DFT results

crystal & space group & system & experiment & method & remark & result \\
\hline
B3 AlSb & - & - & bulk modulus = 58.2 GPa (zincblende) & DFT-PBE & - & bulk modulus B 50 GPa \\
AgAl & P-3m1, No. 164 & - & AgAl (R-3m): volume = 17.18 Å³/atom (diffraction) & SCAN & - & average volume per atom 16 Å^3/atom \\
MgRu$_{2}$ & Fd-3m, No. 227 & - & - & DFT-PBEsol & - & single-crystal elastic constant C44 65.92 GPa; max. atomic spin moment m$_{s}$ 0.396 Bohr magnetons; intraband plasma frequency ω$_{p}$ (isotropic average) 4.828 eV; directionally averaged resistivity–mean free path product 8.372 10⁻¹⁶ Ω m²; ν (Hill average) 0.409 \\
NbIr3 & Pm-3m & - & volume = 14.75 Å³/atom (diffraction) & DFT-PBE & - & average volume per atom 15 Å^3/atom \\
AlB2-type TiB$_{2}$ & P6/mmm, No. 191 & +2% (0001) biaxial strain & - & DFT-r2SCAN & - & E(ε) − E(0) 14.24 meV atom⁻¹; average in-plane stress (tensile positive) 12.91 GPa \\
YAlN2 & P3m1 & - & - & DFT (LDA) & - & formation energy per atom -1.6 eV/atom \\
Ti$_{2}$Li & P6$_{3}$/mmc, No. 194 & - & - & DFT-PBEsol & - & electronic DOS in a window of about ±0.2 eV centered on the Fermi energy 1.534 states/eV per atom; spin polarisation in the vicinity of the Fermi level -3.73 %; VRH shear modulus G 27.62 GPa; E$_{Hill}$ 73.72 GPa; single-crystal elastic constant C11 107.9 GPa; single-crystal elastic constant C12 53.75 GPa \\
AlNbC & R3m, No. 160 & - & - & DFT-PBEsol & - & formation energy per atom -0.3 eV/atom \\
cubic TiC & - & -1.5% [111] uniaxial strain & - & PET-MAD-S 1.6 (machine-learned potential) & - & E(ε) − E(0) 3.003 meV atom⁻¹; σ$_{uniaxial}$ (tensile > 0) -6.163 GPa \\
KZnP & P63/mmc & - & - & DFT-r2SCAN & - & calculated E$_{g}$ (direct) 1.353 eV \\
PdSe & P6$_{3}$/mmc, No. 194 & - & PdSe (P42/m): density = 7.8 g/cm³ & DFT-PBEsol & - & density ρ 8.630 g/cm³; avg. NN distance r$_{NN}$ 2.619 angstrom; cell parameter a 3.823 angstrom; c 5.638 angstrom; mean distance d$_{avg}$ of the 8 nearest atoms from the Pd site 2.669 angstrom \\
AlInP$_{2}$ & P-4m2, No. 115 & - & - & DFT-PBEsol & - & mean phonon thermal conductivity κ$_{ph}$ at a temperature of 300 K 32.80 W/(m·K); lattice thermal conductivity perpendicular to the c axis at room temperature 36.48 W/(m·K); κ$_{ph}$ ∥ c at room temperature 25.43 W/(m·K); κ$_{l}$,avg (300 K, no isotope scattering) 32.88 W/(m·K) \\
Ta & Im-3m, No. 229 & +3% (001) biaxial strain & unstrained Ta (Im-3m): band gap = 0 eV (a metal, no gap) & DFT-PBEsol & - & calculated bandgap 0.0 eV \\
Mo$_{2}$N & P4$_{2}$/mnm, No. 136 & with the lattice vectors of Ti$_{2}$N & - & DFT-r2SCAN & - & ρ$_{0}$ × λ (∥ c) 7.083 10⁻¹⁶ Ω m² \\
InAl$_{2}$SbAs$_{2}$ & I-4m2, No. 119 & - & - & DFT-PBEsol & doubtful & ε$_{s}$ 15 \\
γ-TiAl & - & +1.5% (001) biaxial strain & - & DFT-PBEsol & - & average volume per atom 16 Å^3/atom \\
TiCl2 & Fm-3m & - & - & MACE-MPA-0 (machine-learned potential) & - & frequency of the lowest Γ-point optical mode (negative values denote imaginary frequencies) 82.28 cm-1 \\
AgIr & P4/mmm, No. 123 & - & - & WC & doubtful: it includes the strain energy of another functional's geometry & mixing energy relative to Ir and Ag in the Fm-3m structure 573.2 meV atom⁻¹ \\
NbCo$_{2}$Al & P4/mmm, No. 123 & - & - & DFT (LDA) & - & electronic DOS in a window of about ±0.2 eV centered on the Fermi energy 0.695 states/eV per atom; ⟨v$_{F}$⟩ 3.994 10⁵ m/s \\
TiWC & P3m1 & - & - & DFT-r2SCAN & doubtful & room-temperature resistivity 77 μΩ cm \\
B2 NiGa & - & - & - & DFT-PBEsol & - & bulk modulus B 176 GPa \\
Na2ZnGe & F-43m & - & - & DFT-PBEsol & - & ν (Hill average) 0.429 \\
α-Sn & Fd-3m & +1% uniaxial strain along [111] & unstrained Sn (Fd-3m): volume = 34.19 Å³/atom (diffraction) & DFT-PBE & - & average volume per atom 37 Å^3/atom \\
antifluorite Na$_{2}$O & - & under an applied pressure of 2.5 GPa & - & DFT-PBEsol & - & VRH shear modulus G 35.59 GPa; E$_{Hill}$ 89.09 GPa; single-crystal elastic constant C11 120.8 GPa; single-crystal elastic constant C12 29.25 GPa; single-crystal elastic constant C44 30.05 GPa \\